PBE gives CuPt-ordered GaAlAs2 (R3m) an a-axis lattice constant of 4.059 Å and a c lattice constant of 19.88 Å.
r2SCAN predicts that beta-manganese monoboride(001) (slab thickness = 6.2 Å) has a net magnetization of 1.32 μB/atom.
PBE gives a (10-10) slab of yuanjiangite (AuSn) (slab thickness = 3.8 Å) an average distance from each atom to its closest neighbor of 2.795 Å, an extent of the slab's atomic coordinates along the surface normal of 1.940 Å and a minimum interatomic distance of 2.795 Å.
SevenNet-0 (machine-learned potential) predicts that HfZrCN(11-20) (R3m, No. 160) (slab thickness = 4.9 Å) has a surface energy per unit area of 2.81 J m⁻².
LDA predicts that PtNi3(001) (C2/c, No. 15) (slab thickness = 7.3 Å) has a work function of 5.24 eV.
PBEsol predicts that calcium on the lanthanum site (CaLa) in Sr2LaRuO6 (R-3, No. 148) (1-in-4 replacement) (remark: not the ground state) has an a-axis lattice constant of 5.946 Å, a c lattice constant of 13.94 Å, a mean distance between the dopant and its 6 nearest neighbours of 2.281 Å and a lattice volume change on a per-atom basis of -1.946 %.
r2SCAN+D3(BJ) predicts that the (11-20) surface of In2NP (P3m1) (7.8 Å film) has an ionization potential (IP) of 5.45 eV.
PET-OMAD-S (machine-learned potential) predicts that a neutral vacancy on the selenium sublattice (VSe) (next to 3 Sb) in GeBiSbSe4 (R3m, No. 160) (28-atom supercell, referenced to the pure elements) (remark: doubtful: it includes the strain energy of another functional's geometry) has an E_form of 1.52 eV.
rev-vdW-DF2 predicts that As4S4TeSe (Imm2, No. 44) (remark: doubtful: the cell and its end members may not have kept one structure) has a mixing energy relative to As2S2Te and As2S2Se in the I41md structure of 3.088 meV/atom.
MS2 predicts that Ti4AlSi3 (Pm, No. 6) has a D(E) averaged from about 0.4 eV below to about 0.4 eV above EF of 0.492 states/eV per atom.
SevenNet-0 (machine-learned potential) predicts that phosphorus on the germanium site (PGe) in GeSi7 (R3m, No. 160) (1-in-4 replacement) has a substitution energy of -0.19 eV.
WC predicts that zinc-blende SiGe(110) (6.0 Å slab, dangling bonds saturated with H) (remark: doubtful: it includes the strain energy of another functional's geometry) has a surface energy γ relative to the bulk crystal and gas-phase H2 of 0.246 J m⁻².
LDA gives a nanosheet of Bi2SSeTe (remark: doubtful) an ionization potential (IP) of 6.08 eV.
PBEsol predicts that Hf2GeSiO8 (I-4, No. 82) has a bulk modulus of 246 GPa.
LDA gives rhombohedral LaAlO3 (R-3c) a cell volume per atom of 10.6 Å3/atom. In experiments on it, the volume is 11.05 Å³/atom (diffraction).
PET-OMat-S (machine-learned potential) gives a neutral vacancy on the nitrogen sublattice (VN) in MoN (molybdenum mononitride) (P63/mmc, No. 194) (32-atom host supercell, N-rich regime) an E_form of 1.21 eV.
SevenNet-0 (machine-learned potential) predicts that LuNi4As2(001) (P42/mnm, No. 136) (slab thickness = 9.3 Å) has a surface energy per unit area of 1.36 J m⁻².
rev-vdW-DF2 predicts that the (010) surface of TaW (P2/m) (11.3 Å film) (remark: doubtful) has a D(E) averaged from about 0.2 eV below to about 0.2 eV above EF of 0.852 states/eV per atom.
PBE gives a neutral Cl vacancy (5-fold site) in Na6MnCl8 (Fm-3m) (30-atom cell) a net spin magnetization integrated over the cell of 9 μ_B and a highest spin magnetic moment among all atomic sites of 4.471 μ_B.
PBE predicts that the (100) surface of NbVO5 (Pmn21) (3.7 Å film) has a CBM depth below vacuum of 4.60 eV.
RPBE gives Te substituting for Cl in a sheet of PbCl2 (4.17% Te) a calculated maximum gap around the Fermi energy of 2.540 eV and a calculated ε(lowest unoccupied) − ε(highest occupied) of 0.000 eV.
PBEsol gives ZnSnAs2 (zinc tin arsenide) (R3m, No. 160) a D(E) averaged from about 0.4 eV below to about 0.4 eV above EF of 0.097 states/eV per atom.
MACE-MPA-0 (machine-learned potential) gives a neutral La vacancy in hexagonal La2O2S (P-3m1) (30-atom cell, from the pure elements) an E_form of 8.96 eV.
rev-vdW-DF2 gives Hf2ZrSe4Te2 (C2/m, No. 12) a cell volume per atom of 27.4 Å3/atom.